DFT results

| formula | space group | system | method | V/N [Å³/atom] | measured |
|---|---|---|---|---|---|
| BaCaAs2 | P-6m2 | - | OFR2 | 30.5 | - |
| HgAg2GeSSe3 | Cm, No. 8 | (001) in-plane biaxial strain of +1% | LDA | 24.3 | - |
| PdAu3 | Fmmm, No. 69 | - | r2SCAN | 16.8 | - |
| GaPt2CaGe | I4mm, No. 107 | - | LDA | 17.7 | - |
| LuAlSi2O7 | C2 | - | r2SCAN | 10.8 | - |
| Zr4BN3 | Pm-3m, No. 221 | - | PBEsol | 12.3 | - |
| SnIn | P-1, No. 2 | - | HSE06 | 27.0 | - |
| Au4Ta | C2/m, No. 12 | - | r2SCAN | 17.3 | - |
| stannite CdCu2GeTe4 | - | - | vdW-DF3-opt2 | 28.9 | - |
| ZnKP | P63/mmc, No. 194 | - | r2SCAN | 24.2 | volume = 24.48 Å³/atom (diffraction) |
| WSi3O8 | Immm, No. 71 | - | HSE12 | 8.6 | - |
| ordered PbGe3.5Si1.5 | P3m1, No. 156 | - | optB88-vdW | 26.1 | - |
| TiZnF6 | Fm-3m, No. 225 | - | r2SCAN | 14.6 | - |
| Mg5HgS2Te4 | P3m1 | - | HSE06 | 30.1 | - |
| Sc4O4I3Br | Cm, No. 8 | - | r2SCAN+D3(BJ)-ATM | 21.8 | - |
| Li3N | Pm-3m, No. 221 | - | PET-MAD-S 1.6+D3(BJ) (machine-learned potential) | 14.1 | Li3N (P6/mmm): volume = 11.36 Å³/atom (diffraction) |
| AlScCO | P63mc, No. 186 | - | r2SCAN | 11.6 | AlScCO (R-3m): volume = 11.55 Å³/atom (293 K, diffraction) |
| SnCuRh2 | P4/mmm, No. 123 | - | r2SCAN | 14.7 | SnCuRh2 (Fm-3m): volume = 14.51 Å³/atom (diffraction) |
| Pd4TiMg3 | P4/mmm, No. 123 | - | PET-OMat-S (machine-learned potential) | 16.2 | - |
| Ga2ZnMgSr | I-4m2, No. 119 | pressure: 2 GPa | PBEsol | 20.6 | - |
| gamma-GaSe | R3m | -2% uniaxial strain along [1-100] | LDA | 23.2 | unstrained GaSe (P63/mmc): volume = 24.24 Å³/atom (diffraction) |
| AuGeAs | R3m, No. 160 | - | PET-OMat-S (machine-learned potential) | 25.7 | - |
| VIrGe | F-43m | - | LAK | 16.6 | - |
| Al5P3AsSb | R3m, No. 160 | - | BLYP | 24.0 | - |
| Zr2SeS | Imma | - | rVV10 | 20.0 | - |
| GaNaSSe | I212121, No. 24 | - | PBEsol | 24.2 | - |
| Ga4B2As3Sb3 | P3m1, No. 156 | - | PET-OMat-S (machine-learned potential) | 23.4 | - |
| ω-Ti | - | -2.4% [1-100] uniaxial strain | HSE06 | 16.7 | unstrained Ti (P63/mmc): volume = 17.66 Å³/atom (diffraction) |
| Zr2Hf | P6/mmm, No. 191 | (0001) in-plane biaxial strain of -0.5% | TM | 22.1 | - |
| NaSrBa2 | F-43m, No. 216 | - | rMS-RPBEl | 60.3 | - |
| Sn2Pb3SeTe4 | R-3m, No. 166 | - | TM | 31.7 | - |
| FeNb2Ta2 | I4/mmm, No. 139 | - | PET-OMat-S (machine-learned potential) | 16.7 | - |